Computed values

Formula	Symmetry	System	Theory	Remark	Result	experimental value
α-cristobalite silica	-	tin dopant on a silicon site, on 1 of 8 sublattice sites	PBE	doubtful: it includes the strain energy of another functional's geometry	substitution energy E_sub 5.04 eV	-
hexagonal ordered In0.5Ga0.5Te	No. 187	chlorine dopant on a tellurium site (next to 3 Ga), on 1 of 16 sublattice sites	PBE+D3(BJ)	doubtful	M_tot per cell 0.102 Bohr magnetons; maximum spin magnetic moment on a single atom 0.009 Bohr magnetons	-
orthorhombic ordered Sc0.6In0.4N (010) surface	No. 71	4.6 Å thick film	PBE	-	conduction band minimum below the vacuum level 2.57 eV	-
monoclinic ordered Sr0.5Ca0.5Zn2P2 (010) surface	No. 12	8.0 Å thick film	HSE06@PBE	-	theoretical smallest direct gap 2.039 eV	-
Hf4AuAgAl6	C2/m	-	PBE	-	electronic DOS in a window of about ±0.4 eV centered on the Fermi energy 0.634 states/eV per atom	-
rhombohedral Ni2Fe3	No. 166	-	vdW-DF2	-	net spin moment 1.83 μB per atom	Fe0.6Ni0.4 (alloy, Fm-3m): saturation moment per atom 1.8 μB (experimental value quoted from Swartzendruber et al.)
In3P2Sb	I-4m2	(100) surface, 4.3 Å film	LDA	doubtful: it includes the strain energy of another functional's geometry	surface energy 0.55 J/m2	-
trigonal GeSi4C	No. 156	neutral silicon-on-carbon antisite, 24-atom supercell	GFN1-xTB (tight binding)	-	electronic DOS in a window of about ±0.4 eV centered on the Fermi energy 0.151 states/eV per atom	-